Computed values

Calculations on the (010) surface of Ti3VO8 [Immm] (9.7 Å film) with rMS-RPBEl (remark: doubtful: the gap is so narrow that the bands may be crossed or inverted) yield a theoretical band gap of 0.13 eV.

Calculations on Cd_Ta (site 1 of 2) in 4Hc-TaSe2 (on 1 of 12 sublattice sites) with r2SCAN+D3(BJ) yield a unit-cell edge length a of 3.481 Å, a c-axis lattice parameter of 25.64 Å, a mean distance between the dopant and its 6 nearest neighbours of 2.798 Å and a per-atom volume change ΔV/V_0 of 1.920 %.

Calculations on the rhombohedral PbSnO3 (11-20) surface [R-3c] (film 5.8 angstroms in thickness) with r2SCAN yield an electron affinity (EA) of 1.56 eV.

Calculations on tetragonal ordered Sn0.75Ge0.25Te0.125Se0.875 [I4/mmm] with PET-OMAD-S (machine-learned potential) yield a cell volume per atom of 25.7 Å^3/atom.

With HISS, we obtain for orthorhombic In2AlSb3 [Pmmn] a near-Fermi-level density of states (DOS, window half-width ≈ 0.4 eV) of 0.247 states/eV per atom.

Calculations on the rhombohedral LaY4Se5 (11-20) surface [R-3m] (film 6.1 angstroms in thickness) with PBEsol yield a surface formation energy of 0.98 J/m².

Calculations on the hexagonal TiZn3 (0001) surface [P63/mmc] (film 8.5 angstroms in thickness) with LDA yield an electron work function of 4.28 eV.

With HSE12, we obtain for Hg_Zn in tetragonal MgPd9Zn2 [P4/mmm] (on 1 of 8 sublattice sites) a near-Fermi-level density of states (DOS, window half-width ≈ 0.4 eV) of 0.564 states/eV per atom.

Calculations on the (10-10) surface of CrNi5 [P-62m] (3.7 Å film) with HSE06 (remark: doubtful: it includes the strain energy of another functional's geometry) yield a surface formation energy of 1.53 J/m².

Calculations on Hf_Zr in L12 ZrAl3 (on 1 of 8 sublattice sites) with SCAN (remark: doubtful: it includes the strain energy of another functional's geometry) yield a substitutional energy of 0.41 eV.

Calculations on the (110) surface of RbScO2 [I-42d] (4.2 Å film) with HISS (remark: doubtful: it includes the strain energy of another functional's geometry) yield a surface formation energy of 1.05 J/m².

With PBEsol, we obtain for the rhombohedral LaZnPS (11-20) surface [R-3m] (film 8.6 angstroms in thickness) a surface formation energy of 0.54 J/m².

Calculations on SrAu2SnSe4 [I222] with HSE06 yield a theoretical band gap of 1.05 eV.

Calculations on a neutral F vacancy in Sr2FeO3F [I4mm] (28-atom cell, from the pure elements) with r2SCAN+rVV10 (remark: doubtful: it includes the strain energy of another functional's geometry) yield a defect formation enthalpy ΔH_f of 6.34 eV.

Calculations on a (100) film of ZrPd2Al5 (about 10 Å thick (on the ordered crystal's own axes), with Ga for the outermost Al) with PBEsol yield an electron work function of 4.52 eV.

With r2SCAN+rVV10, we obtain for a neutral Se-on-Pd antisite in K2PdSe2 [Immm] (35-atom cell) a theoretical largest energy gap near the Fermi level of 1.107 eV and a theoretical energy gap between occupied and unoccupied states of 1.107 eV.

Calculations on neutral N_i in orthorhombic Ca2VN3 [Cmc21] (36-site supercell) with r2SCAN yield a total magnetic moment per cell of 1 μ_B and a largest atomic spin magnetic moment of 0.259 μ_B.

With HSE06, we obtain for the monoclinic Ti3MoN2 (1 0 0) surface [C2/m] (film 8.5 angstroms in thickness) (remark: doubtful: it includes the strain energy of another functional's geometry) a surface formation energy of 1.78 J/m².

Calculations on the monoclinic Pd4Cu3Sn2 (0 0 1) surface [C2/m] (film 15.9 angstroms in thickness) with r2SCAN yield a near-Fermi-level density of states (DOS, window half-width ≈ 0.2 eV) of 0.382 states/eV per atom.

Calculations on tetragonal LaCoBN [P4/nmm] with r2SCAN yield a unit-cell edge length a of 3.721 Å, a c-axis lattice parameter of 7.373 Å, a mass per unit volume of 7.245 g/cm³, a mean distance to the closest neighbouring atom of 1.909 Å and a smallest interatomic separation of 1.485 Å.

With DSH, we obtain for monoclinic Gd2O3 a theoretical largest energy gap near the Fermi level of 6.114 eV, a theoretical energy gap between occupied and unoccupied states of 6.114 eV and a largest atomic spin magnetic moment of 6.983 μ_B. In experiments on it, the optical gap is 5.1 eV (roughly, at an unstated temperature, by electron energy-loss spectroscopy, on a thinned polycrystal).

Calculations on tetragonal Hf4VC5 [I4/mmm] with PBEsol yield a near-Fermi-level density of states (DOS, window half-width ≈ 0.2 eV) of 0.292 states/eV per atom, a G_H of 190.8 GPa, a Hill-averaged Young's modulus of 457.9 GPa, a C11 of 499.3 GPa, a C12 of 154.1 GPa and a C13 of 104.2 GPa.

Calculations on the (0001) surface of Ga3Bi [P63/mmc] (4.6 Å film) with PBEsol yield a mean distance to the closest neighbouring atom of 2.927 Å, a slab thickness d between the centres of the outermost atoms of 3.168 Å and a smallest interatomic separation of 2.880 Å.

Calculations on Ag_Rh (site 1 of 2) in monoclinic Rh3Ni2CuAl6 [C2/m] (on 1 of 9 sublattice sites) with HSE06 yield a near-Fermi-level density of states (DOS, window half-width ≈ 0.4 eV) of 0.320 states/eV per atom.